With HSE06+D3, we obtain for GeS2 in Ibam a calculated least direct gap of 3.28 eV, a density of 3.06 g/cm³ and an energy above competing phases of 40 meV/atom. In experiments on GeS2 (orthorhombic, Fdd2), the density is 2.94 g/cm³ (287 K).
Calculations on K₂S₂ in Cmce with HSE06 yield a calculated least direct gap of 3.27 eV.
With HSE06, we obtain for LiBiS₂ in I4₁/amd a calculated least direct gap of 1.19 eV.
With r2SCAN, we obtain for Ba₆V₁₂O₃₅(O₂) in P1 a calculated least direct gap of 3.14 eV.
With HSE06, we obtain for chalcopyrite CdSiAs₂ a calculated least direct gap of 1.51 eV and a calculated band gap with spin-orbit coupling of 1.47 eV. In experiments on it, the band gap is 1.55 eV (chalcopyrite, 298 K, direct) and the band gap is 1.6 eV (chalcopyrite, 298 K).
With HSE06, we obtain for Sm₂Sn₂O₇ in Fd3̄m (remark: 4f levels left out) a calculated least direct gap of 4.51 eV.
With HSE06, we obtain for Co₄Sc₃Cr₂V₃O₁₆ in P2₁ a calculated least direct gap of 2.80 eV.
With HSE06, we obtain for Li₃La₃W₂O₁₂ in Ia3̄d a calculated least direct gap of 4.73 eV, a density of 6.59 g/cm³ and an energy above competing phases of -20 meV/atom.
With HSE06, we obtain for Ag₂CdSnTe₃S in Cm a calculated least direct gap of 0.66 eV and a calculated band gap with spin-orbit coupling of 0.54 eV.
Calculations on Y₂Se₃ in Fddd with HSE06+D3 yield a calculated least direct gap of 1.93 eV and a density of 5.04 g/cm³. Experiment gives it a density of 5.13 g/cm³.
With HSE06+D3, we obtain for SnS in Pnma a calculated least direct gap of 1.21 eV, a calculated band gap with spin-orbit coupling of 0.91 eV, a density of 5.43 g/cm³ and an energy above competing phases of -101 meV/atom. When it is measured, the smallest direct gap is 1.3 eV (alpha-SnS, orthorhombic Pnma, single crystal, 300 K, spectroscopic ellipsometry), the band gap is 1.08 eV (300 K, optical absorption) and the density is 5.2 g/cm³ (orthorhombic).
With HSE06, we obtain for Ag₁₆Sn₇MoSe₈S₁₅Cl in P1 a calculated least direct gap of 0.49 eV.